Simulation summary

[SevenNet-l3i5 (machine-learned potential)] Ba2TaSnO6 [No. 123]: modulus of rigidity (Hill average) = 77.72 GPa, Young's modulus (Voigt–Reuss–Hill average) = 186.1 GPa, single-crystal elastic constant C11 = 251.8 GPa, single-crystal elastic constant C12 = 53.51 GPa, single-crystal elastic constant C13 = 38.45 GPa, single-crystal elastic constant C33 = 174.4 GPa
[DFT-r2SCAN] CsInBiH [No. 156], +1% equibiaxial strain in (0001) (remark: doubtful): calculated direct gap Eg,dir = 0.173 eV
[DFT-r2SCAN] BaPdSn2 [No. 63]: V/N = 28 Å³ per atom
[DFT-HSE06] Li2Ta2Se3S [No. 156]: calculated direct gap Eg,dir = 1.678 eV
[DFT-r2SCAN] MoAu5 [No. 189]: single-crystal elastic constant C13 = 117.2 GPa, single-crystal elastic constant C33 = 243.4 GPa, single-crystal elastic constant C44 = 29.83 GPa, highest spin magnetic moment among all atomic sites = 1.078 μB, ν (Hill average) = 0.380, polycrystalline longitudinal elastic wave velocity vl = 3.592 km/s
[DFT-PBEsol] Zr5W2 [R-3m]: lowest zone-center optical phonon frequency (negative if imaginary) = 54.65 1/cm
[vdW-DF-C09] CaS2 [No. 33]: compression modulus = 54 GPa
[PET-OMat-S+D3(BJ) (machine-learned potential)] Cd2Zn3S2Te3 [R3m], +2% biaxial strain in the (0001) plane, other dimensions held: E(ε) − E(0) = 7.497 meV per atom, mean biaxial stress (tension positive) = 2.114 GPa
[HSEsol] RbKNaBi [No. 186]: calculated direct gap Eg,dir = 0.334 eV, optical transition energy (median) = 2.628 eV
[DFT-PBEsol] Ni3Li [Pmm2]: magnetic moment per atom = 0.3 μB/atom
[DSH] NaCu2InTiSe4 [No. 111]: calculated direct gap Eg,dir = 2.512 eV
[PET-OMat-S (machine-learned potential)] BaCaPb [No. 129]: lowest zone-center optical phonon frequency (negative if imaginary) = 48.35 1/cm
[PET-OMat-S (machine-learned potential)] PdAu5 [C2/m]: V/N = 17 Å³ per atom
[DFT-PBEsol] VAl2Fe [No. 67]: ΔHf = -0.2 eV per atom
[OFR2] InAl4P2As3 [No. 44], using the InGa4P2As3 cell parameters: hole eff. mass (directional harmonic avg.) = 0.392 m_0
[DFT-HSE06] La6GePb2 [No. 38]: calculated E_gap = 0.0 eV
[DFT-r2SCAN] PbCd2SeTe2 [No. 156]: hole eff. mass (directional harmonic avg.) = 0.360 m_0
[DFT-r2SCAN] CdHg3Te4 [Pmn21], -0.75% biaxial strain in the (001) plane: maximum first-shell Te–neighbour separation r_max = 2.846 Å, ε⊥ (normal to the (001) plane) = 0.556 %
[rev-vdW-DF2] CuSnZn2O4 [No. 44], under 8 GPa: mean density of states in a window of roughly ±0.2 eV centred on EF = 0.416 states/eV per atom
[DFT-HSE06] wurtzstannite Cu2CdGeS4, under uniaxial strain of +0.8% in the [001] direction: V/N = 20 Å³ per atom [observed: unstrained Cu2CdGeS4 (Pmn21): volume 19.85 Å³/atom (diffraction)]
[mBEEF] 1T-NbSe2 [No. 164], under uniaxial strain of +2.4% in the [11-20] direction: mean density of states in a window of roughly ±0.2 eV centred on EF = 0.625 states/eV per atom, average Fermi velocity = 4.362 10⁵ m/s
[DFT-PBEsol] MoFe8 [No. 139]: ΔHf = 0.1 eV per atom
[GLLB-SC] HgZn3S4 [No. 156], -1% equibiaxial strain in (0001): electron effective mass = 0.17 m_0
[HSE12s] Mn2GeSe4 [No. 121]: electron effective mass = 0.57 m_0
[SevenNet-0 (machine-learned potential)] Ba3Tl2O6 [No. 139] (remark: without LO-TO splitting): highest-frequency Γ mode without LO–TO splitting = 454 1/cm
[Stillinger-Weber (force field)] HgCd4Te5 [No. 160]: modulus of rigidity (Hill average) = 18.73 GPa, Young's modulus (Voigt–Reuss–Hill average) = 49.00 GPa, single-crystal elastic constant C11 = 69.74 GPa, single-crystal elastic constant C12 = 30.23 GPa, single-crystal elastic constant C13 = 27.73 GPa, single-crystal elastic constant C33 = 72.14 GPa
[EAM (force field)] Ni5Ag3 [No. 69], under uniaxial strain of -2.4% in the [100] direction: V/N = 14 Å³ per atom
[DFT-PBEsol] bcc Ta, strained +2.25% in shear between [001] and [110]: mean density of states in a window of roughly ±0.2 eV centred on EF = 1.341 states/eV per atom, average Fermi velocity = 6.013 10⁵ m/s, E(ε) − E(0) = 2.368 meV per atom, shear component of the stress tensor = 1.759 GPa
[DFT-PBEsol] PbGeP2 [I-42d]: V/N = 23 Å³ per atom
[DFT (LDA)] thiourea (CH4N2S) phase VI [No. 62], under 3 GPa: calculated direct gap Eg,dir = 2.956 eV
[DFT-r2SCAN] paramontroseite VO2 [Pnma], +2% uniaxial strain along [001]: mean density of states in a window of roughly ±0.4 eV centred on EF = 0.420 states/eV per atom, spin polarization near the Fermi level = 99.94 %, highest spin magnetic moment among all atomic sites = 0.850 μB, E(ε) − E(0) = 1.175 meV per atom, longitudinal stress in uniaxial tension (+) or compression (−) = 1.792 GPa
[DFT-PBEsol] MgTe [Fm-3m], +1% uniaxial strain along [001], other dimensions held: optical transition energy (median) = 4.169 eV, E(ε) − E(0) = 0.759 meV per atom, longitudinal stress in uniaxial tension (+) or compression (−) = 0.947 GPa